DFT results

formula  space group  case  theory  remark  result  expt.
MgLiCuZn  F-43m  -  SCAN  -  computed energy gap 0.0 eV  -
tetragonal ScAu2Zn  P4/mmm, #123  -  GGA-PBEsol  -  lattice constant a 3.254 Å; length of lattice vector c 6.450 Å; D_calc 12.26 g/cm³; mean nearest-neighbor separation 2.785 Å  -
LaSc2Ga3  P4/mmm  +1.6% biaxial strain in the (001) plane  HSE  -  volume per atom 22 Å3/atom  -
hexagonal Sc3Cu4Si2  P-62m, #189  -  PET-MAD-S 1.6 (machine-learned potential)  -  softest optical mode frequency at q = 0 (negative if unstable) 122.0 cm-1  -
orthorhombic BaSrCa2I8  Immm, #71  -  MGGAC  -  harmonic mean of the directional hole effective masses 1.602 m_0  -
tetragonal RuIrGeSi  P4mm, #99  -  SG4  -  enthalpy of formation -0.4 eV/atom  -
monoclinic Li2PbGeSeS3  Cm, #8  -  r²SCAN  -  max. Γ phonon freq. (computed cell) 386.5 cm-1; mixing energy relative to Li2PbGeSe4 and Li2PbGeS4 in the I-42m structure 2.027 meV/atom  -
rhombohedral ordered CsI2.5Cl0.5  R-3m, #166  -  r²SCAN  -  volume per atom 47 Å3/atom  -
orthorhombic Ba2Mn2FeCoP4  C222, #21  pressure: 6 GPa  r²SCAN  -  volume per atom 17 Å3/atom  -
MnNi2  Fd-3m  -  r2SCAN+SOC  not the ground state  density of states within about 0.2 eV of the Fermi energy 0.739 states/eV per atom; max. atomic spin moment ms 3.956 μ_B; maximum on-site orbital magnetic moment (absolute value) 0.044 μ_B  -
cubic Fr2LuAgBr6  Fm-3m, #225  -  r²SCAN  -  volume per atom 35 Å3/atom  -
orthorhombic HfGeSi2O8  Immm, #71  -  MS0  -  average electron effective mass 0.38 m_0  -
RuIn3  P42/mnm  +1.2% biaxial strain in the (110) plane  PET-OMat-S (machine-learned potential)  -  orientation-averaged phonon thermal conductivity at 300 K 2.979 W m⁻¹ K⁻¹; in-plane (⊥ c) lattice thermal conductivity at 300 K 3.144 W m⁻¹ K⁻¹; c-axis phonon thermal conductivity κph at T = 300 K 2.650 W m⁻¹ K⁻¹; mean κ_lat of the monoisotopic crystal at T = 300 K 2.989 W m⁻¹ K⁻¹  unstrained RuIn3 (P42/mnm): thermal conductivity 2 W/(m K) (polycrystal, 290 K, steady state)
hexagonal KSrCO3F  P-6m2, #187  -  r²SCAN  -  lattice constant a 5.252 Å; length of lattice vector c 4.716 Å; D_calc 3.032 g/cm³; mean nearest-neighbor separation 1.832 Å  a = 5.26, c = 4.696 Å
orthorhombic Cd2Ag3  Immm, #71  -4.5% strain along [001], no Poisson relaxation  vdW-DF3-opt1  -  density of states within about 0.2 eV of the Fermi energy 0.278 states/eV per atom  -
monoclinic iron chromium sulfide (FeCr2S4)  C2/m, #12  biaxially strained by -1.6% in the (001) plane  SevenNet-0 (machine-learned potential)  -  volume per atom 14 Å3/atom  unstrained FeCr2S4 (Fd-3m): volume 17.85 Å³/atom (diffraction)
tetragonal lithium peroxide (LiO)  P42/mnm, #136  -  DD-RSH-CAM  -  computed lowest direct bandgap 9.398 eV  LiO (P63/mmc): optical gap 3.0 eV (powder, 295 K, UV/Vis diffuse reflectance)
orthorhombic BaSc2Te4  Cccm, #66  -  WC  -  harmonic mean of the directional hole effective masses 1.056 m_0  -
monoclinic ordered SnS0.6Se0.4  C2/m, #12  -  TASK  doubtful: the gap is so narrow that the bands may be crossed or inverted  computed lowest direct bandgap 0.034 eV  -
trigonal CrGa2O4  P-3m1, #164  -  LDA+U  -  density of states within about 0.2 eV of the Fermi energy 0.319 states/eV per atom; spin polarization near EF 74.46 %; max. atomic spin moment ms 3.391 μ_B  -
trigonal GeBi4STe6  P-3m1, #164  -  r2SCAN+rVV10  -  enthalpy of formation -0.3 eV/atom  -
HgZnSe2  Pmc21  -  GGA-PBEsol  -  enthalpy of formation -0.4 eV/atom  -
AgGaTe2  P1  -  HSE  doubtful: it relaxed to a cell whose proportions differ from the given one's by over 8%  enthalpy of formation -0.3 eV/atom  AgGaTe2 (I-42d): formation enthalpy -119.6 kJ/mol (298 K, EMF)
cubic strontium chloride  -  biaxially strained by +1.2% in the (111) plane  r²SCAN  -  lattice constant a 7.017 Å; D_calc 3.049 g/cm³; mean nearest-neighbor separation 3.004 Å; shortest center-to-vertex distance in the Cl coordination polyhedron 3.004 Å; longest Cl–neighbour distance in the first coordination sphere 3.050 Å; lattice strain Δd/d0 of the (111) planes -1.413 %  unstrained SrCl2 (C1 (fluorite or antifluorite type), Fm-3m): a = 6.98 Å; unstrained SrCl2 (cubic, Fm-3m): density 3.052 g/cm³ (298 K)
orthorhombic NaTlSeTe  I212121, #24  -  r²SCAN  -  bulk modulus B0 21 GPa  -
SrSnS2  Cm  -  LDA  -  volume per atom 25 Å3/atom  -
orthorhombic Ga2BN2P  Imm2, #44  -  PET-OMat-S (machine-learned potential)  -  orientation-averaged phonon thermal conductivity at 300 K 59.65 W m⁻¹ K⁻¹; mean κ_lat of the monoisotopic crystal at T = 300 K 63.42 W m⁻¹ K⁻¹  -
cubic ordered Cd0.75Zn0.25O  P-43m, #215  -  vdW-DF3-opt1  without LO-TO splitting  ω_max(Γ) 494 cm-1  -
tetragonal Hg3SnSeTe3  P4/mmm, #123  -  SCAN  -  computed energy gap 0.0 eV  -
monoclinic Y2NO  C2/m, #12  -  BLYP  -  volume per atom 15 Å3/atom  -
B8 barium oxide  -  -  r²SCAN  without LO-TO splitting  ω_max(Γ) 432 cm-1  BaO (Fm-3m): highest zone-centre phonon 146 cm⁻¹ (infrared TO mode)
CrFe4Pd  F-43m  -  HSE  -  computed energy gap 0.0 eV  -